Benchmark for Ag2Cr2O7 (P-1)

### Formation energy
| source | value | notes |
|---|---|---|
| the RPA on formation and cohesion (on r2SCAN's orbitals) | -1.24 eV/atom | calculated |
| r2SCAN+U | -1.289 eV/atom | calculated |
| r2SCAN+rVV10 | -1.404 eV/atom | calculated |
| r²SCAN | -1.38 eV/atom | calculated |
| experiment | -1218 kJ/mol, or -1.148 eV/atom | formation enthalpy, 298 K |

### Volume
| source | value | notes |
|---|---|---|
| r2SCAN+U | 13.74 Å³/atom | calculated |
| r²SCAN | 13.27 Å³/atom | calculated |
| r2SCAN+rVV10 | 12.77 Å³/atom | calculated |
| experiment | 13.74 Å³/atom | diffraction |

### Density
| source | value | notes |
|---|---|---|
| r²SCAN | 4.91 g/cm³ | calculated |
| r2SCAN+rVV10 | 5.11 g/cm³ | calculated |
| r2SCAN+U | 4.69 g/cm³ | calculated |
| experiment | 4.77 g/cm³ | triclinic |
| experiment | 4.74 g/cm³ | triclinic |